Sr2Mn(OH)6 (P21/c): calculated and measured properties

Volume. Calculations give 9.88 Å³/atom with r2SCAN+U. Experiment gives 9.65 Å³/atom (298 K, diffraction).